First-principles data

- orthorhombic potassium niobate: r2SCAN meta-GGA cell parameter a 3.967 Å, unit-cell parameter b 5.715 Å, c-axis lattice parameter 5.741 Å; vs experimental value: a = 3.971, b = 5.693, c = 5.713 Å (orthorhombic perovskite, ceramic, 300 K, Amm2 setting, X-ray diffraction, on the paper's own axes)
- cubic ZrCu2Ga (110) [Fm-3m, cubic], slab thickness = 6.5 Å: r²SCAN+SOC surface energy 1.72 J m⁻²
- Au2AsPO8 [C2]: PBEsol+D3(BJ) (remark: doubtful: it includes the strain energy of another functional's geometry) enthalpy of formation -0.94 eV/atom
- RbMgAgTe2, (100)-oriented slab, thickness t ≈ 9 Å: r2SCAN meta-GGA E_vac − E_CBM 2.46 eV
- hexagonal Ir3Ni [P-6m2, hexagonal], neutral Ni-on-Ir antisite defect (next to 9 Ir and 3 Ni), 36 atoms/cell: r2SCAN meta-GGA average outward movement of the atoms coordinating the defect site -0.015 Å, maximum change in position of a host atom 0.031 Å
- tetragonal PtNi4 [I4/m, tetragonal], neutral Ni monovacancy, 30-site supercell, μ_Ni at the Ni-rich limit: r2SCAN meta-GGA E_form 1.32 eV
- trigonal SnGe14C [P3m1, trigonal], neutral Ge monovacancy (site 13 of 14), 48-atom simulation cell, with respect to the elemental phases: HSE06 hybrid DFT (remark: doubtful: it includes the strain energy of another functional's geometry) E_form 1.52 eV
- Pb5S2Se3 [Immm]: DFT (PBEsol) Voigt–Reuss–Hill shear modulus 30.90 GPa, VRH Young's modulus 78.32 GPa, VRH Poisson's ratio 0.267, longitudinal sound speed in the polycrystalline material 3.461 km/s, transverse sound velocity vt of the polycrystalline aggregate 1.950 km/s
- orthorhombic WIr2Al8 (001) [Immm, orthorhombic], slab thickness = 5.5 Å: TM N(E) within ~0.2 eV of EF 0.606 states/eV per atom
- rhombohedral LiMnCl3 [R-3, rhombohedral]: DFT-LDA largest local spin magnetic moment μ_spin 4.264 Bohr magnetons
- monoclinic Mo2As3 [P21/m, monoclinic]: HSE06 hybrid DFT calculated band gap Eg 0.00 eV
- monoclinic Nb2TiC3 [C2/m, monoclinic], neutral Ti-on-Nb antisite defect (site 2 of 3), 36 atoms/cell: r²SCAN+SOC N(E) within ~0.4 eV of EF 0.321 states/eV per atom
- trigonal In3Al3P2As4 [P3m1, trigonal], neutral P-on-As antisite defect (site 4 of 4), 48 atoms/cell: DFT (PBEsol) calculated largest gap near EF 0.526 eV, calculated HOMO-LUMO gap 0.526 eV
- monoclinic In5Ga2As7 [Cm, monoclinic], Cd substituting for In (site 4 of 5), 1 in every 15 substituted: HSE06 hybrid DFT (remark: doubtful: it includes the strain energy of another functional's geometry) energy of substitution 1.10 eV
- tetragonal La2NBi (100) [P4/nmm, tetragonal], slab thickness = 4.8 Å: HSE06 hybrid DFT (remark: doubtful: this k-mesh is coarse for a metal) ionization potential 3.35 eV
- orthorhombic magnesium fluoride (010) [Pbcn, orthorhombic], slab thickness = 5.6 Å: r2SCAN meta-GGA surface energy 0.89 J m⁻²
- NiV2Se6 [C2/m]: optB88-vdW N(E) within ~0.4 eV of EF 0.361 states/eV per atom
- monoclinic ordered Sn0.5Ge0.5Se [P21/m, monoclinic], atomically thin sheet, 1 layer thick: r2SCAN meta-GGA ionization potential 4.74 eV
- MnAsS4, neutral Mn monovacancy in a sheet, 36 atoms/cell: HSE06 hybrid DFT electron work function 6.11 eV
- tetragonal ordered GaP0.5Sb0.5 (110) [I-42d, tetragonal], slab thickness = 16.3 Å: HISS calculated band gap Eg 1.64 eV
- trigonal Sc3PdAl3Si2 [P31m, trigonal]: DFT (PBEsol) N(E) within ~0.4 eV of EF 0.435 states/eV per atom
- trigonal BaCaPt2Ga2 [P-3m1, trigonal], Hf substituting for Ca, 1 in every 4 substituted: AM05 (remark: doubtful: it includes the strain energy of another functional's geometry) energy of substitution -0.43 eV
- triclinic Si6CSn4Ge [P1, triclinic], Sb substituting for Sn (site 2 of 4), 1 in every 12 substituted: DFT (PBEsol) energy of substitution 0.43 eV
- monoclinic InAl2As3 [Cc, monoclinic], Pb substituting for In, 1 in every 8 substituted: DFT-LDA (remark: doubtful: it includes the strain energy of another functional's geometry) energy of substitution 1.34 eV